First-principles data

Formula	Space group	Case	Functional	Formation energy [eV per atom]	measured
TlCu2Te3	Cc	-	r2SCAN+rVV10	-0.12	-
Ga₄Pd₆Ra	P6̄m2	-	r2SCAN meta-GGA	-0.64	-
K₂O₉Ta₅	P4/mmm	-	r2SCAN meta-GGA	-2.64	-
Ca₂Cl₅Tl	Cmcm	-	r2SCAN+rVV10	-2.39	-
In₃Sr₅	I4/mcm	-	r2SCAN meta-GGA	-0.45	-
tricobalt phosphide	I4̄	-	r2SCAN meta-GGA	-0.26	-
trivanadium tetrasulfide	P6₃/m	-	DFT (PBEsol)	-1.14	-
Be₂CuGaTe₄	I4̄2m	-	r2SCAN meta-GGA	-0.39	-
BeCu₂S₄Si	I4̄2m	-	HSE06 hybrid DFT	-0.72	-
Ba₁₆Hf₇O₃₂Ti	P4/mmm	-	PBE0	-3.23	-
AlBiTeZn	R3m	-	r2SCAN+rVV10	-0.24	-
BiCY₃	Pm3̄m	-	r2SCAN meta-GGA	-0.68	-
LiTaWO6	P-421m	-	r2SCAN+rVV10	-2.71	-
D03 triiron aluminide	-	-	r2SCAN meta-GGA	-0.14	formation enthalpy = -78 kJ/mol (assessed experimental data)
KNb₂O₆Ta₂	P4/mmm	-	r2SCAN meta-GGA	-2.53	-
Ca₃In₂Mg	Cmmm	-	r2SCAN meta-GGA	-0.43	-
AcSn₅	Immm	-	r2SCAN meta-GGA	-0.33	-
LaCrO3	Pnma	-	r2SCAN meta-GGA	-3.19	formation enthalpy = -1536 kJ/mol (298.15 K, from solid-state cell emf measured at 875-1175 K)
Ni5O6	C2/m	-	r2SCAN meta-GGA	-1.10	-
Mg₂Zn	Cmcm	-	r2SCAN meta-GGA	-0.04	-
FeGe₃Mn₄	P6₃22	-	r2SCAN meta-GGA	-0.18	-
Sc4As3S	Cmmm	-	r2SCAN meta-GGA	-1.75	-
Pd23AuSb12Te12	R3	-	r2SCAN meta-GGA	-0.38	-
CdPt₈	I4/mmm	-	r2SCAN meta-GGA	-0.11	-
GaHfNi₂	Fm3̄m	-	r2SCAN+rVV10	-0.57	-
trigonal C₅V₆	-	-	r2SCAN meta-GGA	-0.66	-
FeAlO3	R-3	-	r2SCAN+U	-2.51	-
MnMoSeO6	P21212	-	r2SCAN+U+rVV10	-1.59	-
calcium orthotellurate	R3̄	-	r2SCAN meta-GGA	-2.62	-
manganese gallate	Fd3̄m	-	r2SCAN+U	-2.17	-
Te₃ThTl₂	C2/m	-	r2SCAN+rVV10	-0.93	-
barium-I	-	no spin	r2SCAN+rVV10	0.00	-